| Compound | Symmetry | Case | Theory | Remark | Result | observed |
|---|---|---|---|---|---|---|
| La2NTe | P4/nmm | - | r²SCAN+D3(BJ) | - | density of electronic states g(E) within roughly 0.2 eV on either side of the Fermi level 0.462 states/eV per atom | - |
| GaCuAu4(010) | Cmmm | 16.3 Å slab | DFT-PBEsol | - | density of electronic states g(E) within roughly 0.2 eV on either side of the Fermi level 0.276 states/eV per atom | - |
| lithium niobate-type ZnGeO3 | - | - | SevenNet-l3i5+D3(BJ) (machine-learned potential) | - | cell volume per atom 9.8 Å^3/atom | - |
| Co2B | I4/mcm | - | hybrid DFT (HSE06) | - | density of electronic states g(E) within roughly 0.4 eV on either side of the Fermi level 0.239 states/eV per atom; spin polarization around the Fermi energy -22.88 %; max. atomic spin moment ms 1.673 Bohr magnetons | ordered moment = 0.764 μB (for Co, saturation magnetization) |
| Zr2PdNi3In2 | P-4m2 | Ti substituting for Zr, 1 in 8 | r²SCAN+rVV10 | - | density of electronic states g(E) within roughly 0.4 eV on either side of the Fermi level 0.670 states/eV per atom | - |
| NaAlPo2 | I4/mcm | (101) surface, 10.7 Å film | hybrid DFT (HSE06) | - | calculated direct band gap 1.981 eV | - |
| Mo4Co3 | P6/mmm | - | DFT (LDA) | - | cell volume per atom 12.7 Å^3/atom | - |
| Zn6Se5Te(10-10) | P31m | 12.1 Å slab | DFT (r2SCAN) | - | calculated direct band gap 2.354 eV | - |
| ordered Ba0.5Sr0.25Ca0.25Se | P2/m | neutral point defect v_{Se} (next to 3 Ba, 1 Ca and 2 Sr), 32 atoms per supercell | r²SCAN+D3(BJ) | doubtful | calculated largest gap near EF 1.800 eV | - |
| ZnRh2Ba | R-3m | point defect Ag_{Rh}, with 12.5% silver | HISS | - | density of electronic states g(E) within roughly 0.4 eV on either side of the Fermi level 0.300 states/eV per atom | - |
| Bi4Y5Sb | Immm | - | DFT (r2SCAN) | - | cell volume per atom 31.2 Å^3/atom | - |
| Al3Co(0001) | P63/mmc | 3.7 Å slab | DFT-PBEsol | - | density of electronic states g(E) within roughly 0.2 eV on either side of the Fermi level 0.817 states/eV per atom; spin polarization around the Fermi energy 55.75 %; max. atomic spin moment ms 0.431 Bohr magnetons | - |
| AuBa2Si | R3m | neutral point defect Si_{Au}, 28 atoms per supercell | hybrid DFT (HSE06) | - | density of electronic states g(E) within roughly 0.4 eV on either side of the Fermi level 0.466 states/eV per atom | - |
| ordered Sn0.25Ge0.75S0.5Se0.5 | R3m | neutral point defect v_{Ge} (site 2 of 3), 32-atom supercell, elemental reference states | DFT (r2SCAN) | doubtful: it relaxed to a cell whose proportions differ from the given one's by over 8% | defect formation energy 0.28 eV | - |
| BaFe2F8 | C2 | - | r²SCAN+rVV10 | - | calculated largest gap near EF 2.804 eV; calculated E_LUMO − E_HOMO 2.804 eV | - |
| Mn2Nb Laves phase | - | neutral point defect v_{Mn} (site 2 of 2), niobium-rich, 36 atoms/cell | DFT-PBEsol | - | defect formation energy 2.27 eV | - |
| SnTi2ZrS8 | P3m1 | point defect As_{S} (site 2 of 8), sublattice concentration 1/24 | rVV10 | - | energy of substitution 2.76 eV | - |
| VZrTe4 | P2/m | 2D slab, 2-layer stack | TM | - | workfunction 5.03 eV | - |
| Co2YBGe(100) | I4mm | 7.4 Å slab | DFT-PBEsol | - | specific surface energy 2.24 J/m² | - |
| SnInCu | F-43m | - | HISS | - | calculated energy band gap 0.00 eV | - |
| Sn4CuAu2 | C2/m | - | GAM | doubtful: it includes the strain energy of another functional's geometry | formation energy from the elements 0.13 eV/atom | - |
| Te2As2S | P-1 | 2D slab, 2-layer stack | r²SCAN+D3(BJ) | - | cleaving energy 0.32 J/m² | - |
| ULi2Te3(010) | C2/m | 6.4 Å slab | hybrid DFT (HSE06) | - | E_vac − E_CBM 4.11 eV | - |
| Zn2Zr4S | C2/m | - | vdW-DF3-opt2 | - | density of electronic states g(E) within roughly 0.2 eV on either side of the Fermi level 0.933 states/eV per atom | - |
| NiK2F6 | Fm-3m | - | hybrid DFT (HSE06) | - | a 8.204 Å; D_calc 3.018 g cm⁻³; mean NN distance 2.022 Å; smallest interatomic separation 1.767 Å | a = 8.11 Å (cubic) |
| CuPdYLa | F-43m | - | PET-OMat-S (machine-learned potential) | - | cell volume per atom 23.1 Å^3/atom | - |
| BaVAsO6 | P312 | (11-20) surface, 7.5 Å film | DFT-PBEsol | - | E_vac − E_CBM 5.46 eV | - |
| NbW5CN5 | Pm | - | DFT (r2SCAN) | - | formation energy from the elements -0.39 eV/atom | - |
| Al2GaCu8 | P-1 | - | DFT-PBEsol | doubtful: it relaxed to a cell whose proportions differ from the given one's by over 8%; without LO-TO splitting | highest phonon wavenumber at q = 0 (without LO–TO splitting) 326 cm^-1 | - |
| Mn3Re3Cd2Ge4 | Cmmm | - | MACE-MPA-0 (machine-learned potential) | - | θD from the mean sound velocity 307.6 K | - |
| V3Te | Pm-3n | point defect Fe_{V}, sublattice concentration 1/24 | DFT-PBEsol | - | density of electronic states g(E) within roughly 0.4 eV on either side of the Fermi level 0.716 states/eV per atom; spin polarization around the Fermi energy 2.27 %; total magnetic moment per cell 0.969 Bohr magnetons; max. atomic spin moment ms 1.014 Bohr magnetons | - |
| La3Pd4Zn4 | C2/m | Pt substituting for Pd (next to 3 La and 6 Zn), 1 in 12 | DFT-PBEsol | - | density of electronic states g(E) within roughly 0.4 eV on either side of the Fermi level 0.546 states/eV per atom | - |